delafossite CuCrO2 by MS2 => G_iso 60.7 GPa, Young's modulus (isotropic average) 163 GPa, polycrystalline Poisson's ratio ν 0.342, elastic tensor component C11 231 GPa, elastic tensor component C12 81.5 GPa, elastic tensor component C13 142 GPa; vs measured: C11 242 GPa (experimental value quoted from Aktas et al.)